DFT results

| compound | space group | system | experiment | theory | remark | result |
|---|---|---|---|---|---|---|
| trigonal TiZrHfBa3O9 | P3m1 | -1% (0001) biaxial strain | - | PET-OMat-S+D3(BJ) (machine-learned potential) | - | energy relative to the unstrained cell 2.888 meV/atom; mean in-plane stress, positive in tension -3.329 GPa |
| ScHfAg4 | P4/mmm | - | - | PET-MAD-S 1.6 (machine-learned potential) | without LO-TO splitting | top optical phonon 218 cm⁻¹ |
| trigonal NbSTe | P3m1 | - | - | r²SCAN | - | density of states within about 0.2 eV of the Fermi level 0.773 states/eV per atom |
| ZnCN2 | I-42d | at 4 GPa | ZnCN2 (I-42d) at ambient pressure: volume 13.16 Å³/atom (293 K, diffraction) | r2SCANh | - | volume 12.2 Å³ per atom |